Computed values

| crystal | symmetry | system | observed | theory | remark | result |
|---|---|---|---|---|---|---|
| scrutinyite (PbO2) | - | (010) face, film thickness 11.9 Å | - | DFT-HSE06 | - | calculated smallest valence-to-conduction band gap at the same k-point 1.287 eV |
| CoOsF6 | R-3 | (11-20) surface, 7.8 Å film | - | r²SCAN+rVV10 | - | IP 6.69 eV |
| Nb4CrN5 | I4/m | - | - | PBEsol+DMFT | - | max. long-lived d moment (PM state) 2.635 Bohr magnetons; highest instantaneous on-site magnetic moment of the d electrons 2.907 Bohr magnetons |
| Li5NBr2 | Immm, No. 71 | Se at the Br position, substitution level 1/8 | - | DFT-PBEsol | - | total magnetic moment per cell 1 Bohr magnetons; largest local magnetic moment (spin contribution) 0.208 Bohr magnetons |
| YPt2GaGe | P4/nmm, No. 129 | (100) face, film thickness 4.1 Å | - | HISS | doubtful: it includes the strain energy of another functional's geometry | surface energy per unit area 1.22 J/m2 |
| ordered FeSi0.5Ge0.5 | P2_1, No. 4 | - | - | DFT (LDA) | - | D(E) averaged from about 0.4 eV below to about 0.4 eV above E_F 0.814 states/eV per atom; spin polarisation in the vicinity of the Fermi level -47.99 %; largest local magnetic moment (spin contribution) 1.193 Bohr magnetons |
| HfSiO4 | I41/amd | - | a = 6.571, c = 5.972 Å (zircon-type tetragonal, ceramic, 300 K, X-ray diffraction) | DFT-r2SCAN | - | lattice parameter a 6.556 Å; c 5.966 Å |
| Sc3CuO | Cmcm, No. 63 | neutral Cu monovacancy, 30 atoms per supercell | - | DFT-PBEsol | - | D(E) averaged from about 0.4 eV below to about 0.4 eV above E_F 0.847 states/eV per atom |